cubic Ti3Ni (space group Pm-3n); r2SCAN meta-GGA; energy of formation: -0.18 eV/atom
beta-calcium nitride, gap: G0W0, wavelength: 589, thickness: 500; G0W0 from r²SCAN; computed band gap by G0W0 to which the spectrum is moved: 1.86 eV; vs observed: Ca3N2 (α, anti-bixbyite, Ia-3): band gap = 1.55 eV
triclinic Cd13Sb10 (space group P1); r²SCAN+rVV10; computed least direct gap: 0.57 eV
orthorhombic Li2MnTeSe (space group I2_12_12_1); r2SCAN meta-GGA; volume: 24.2 Å³/atom
Na2LiAl2P3 (space group C2221); r2SCAN meta-GGA; volume: 18.9 Å³/atom
hexagonal MoNiP (space group P-62m); GGA-PBE; volume: 12.4 Å³/atom; vs observed: volume = 12.24 Å³/atom (diffraction)
hexagonal K5AuAs2 (space group P6_3/mmc); r²SCAN+rVV10; energy of formation: -0.55 eV/atom
monoclinic LiAg2SbS3 (space group Cc); r²SCAN+rVV10; density: 4.90 g/cm³; energy above competing phases: 23 meV/atom; cohesive energy: 3.34 eV/atom
trigonal MnTi2Cl6 (space group P-3m1); r²SCAN+U+rVV10; volume: 22.9 Å³/atom
Y3NiAl3Ge2 (space group P-62m); r2SCAN meta-GGA; net moment: 0.00 μB/atom
tetragonal MnRuO4 (space group I4_1md); a study of an altermagnet's splitting in HSE06 (with r²SCAN's k-mesh correction); mean altermagnetic splitting in HSE06: 0.123 eV
Ca5Y2Ge2Si8 (space group Amm2); r2SCAN meta-GGA; largest atomic moment: 0.05 μB; magnetisation: 0.02 T; size of the spin polarisation at Fermi level: 1 %; lead of parallel spins over the best other order: 8 meV per magnetic atom
NbTe2 (space group P-3m1); r²SCAN+D4; volume: 28.2 Å³/atom; vs observed: NbTe2 (C2/m): volume = 26.20 Å³/atom (diffraction)
trigonal LiCaScF6 (space group P-31c); r2SCAN meta-GGA; computed band gap: 7.86 eV
KRhPtSb2 (space group P4/nmm); r2SCAN meta-GGA; shear modulus: 8 GPa; Young's modulus: 21 GPa
rhombohedral lead carbonate (space group R3m); HSE06 hybrid DFT; computed band gap: 4.90 eV; vs observed: PbCO3 (Pnma): band gap = 4.4 eV